First-principles data

HSE06 gives rhombohedral LiScC2O6 in #148 a calculated least direct gap of 6.20 eV, a density of 2.86 g/cm³ and an energy above competing phases of -48 meV/atom.
r²SCAN+rVV10 gives rhombohedral ReF6 in #166 a largest atomic moment of 0.43 μB, a magnetisation of 0.00 T and a lead of parallel spins over the best other order of -1 meV per magnetic atom.
PBEsol gives Fe2V4O13 in P-1 a net moment of 0.00 μB per atom.
r2SCAN gives cubic PtKSb in #198 a density of 6.62 g/cm³, an energy above competing phases of -83 meV/atom, a cohesive energy of 3.61 eV/atom and a states at Fermi level of 0.20 per eV per atom.
HSE06 gives cubic AuCaSb in #216 a volume of 25.9 Å³ per atom. Experiment gives AuCaSb (P63/mmc) a volume of 23.85 Å³/atom (diffraction).
r2SCAN gives triclinic CaSr3B8O16 in #1 a net moment of 0.00 μB per atom.
r²SCAN+U predicts that monoclinic TcV2TiO8 in #12 has a largest atomic moment of 1.57 μB, a magnetisation of 0.47 T and a lead of parallel spins over the best other order of 7.1 meV per magnetic atom.
PBE predicts that monoclinic TiMnLa2O6 in #14 has a net moment of 0.00 μB per atom.
HSE06 gives La2CdO4 in C2/m a calculated band gap of 3.74 eV.
PBE predicts that cubic LuNaRb2F6 in #225 has a density of 4.48 g/cm³, an energy above competing phases of -44 meV/atom and a cohesive energy of 4.67 eV/atom.
rev-vdW-DF2 gives rhombohedral Sn2LiP2 in #166 an energy of formation of -0.26 eV per atom.
r²SCAN+U predicts that triclinic CrNiO3 in #2 has a density of 5.50 g/cm³ and an energy above competing phases of 41 meV/atom.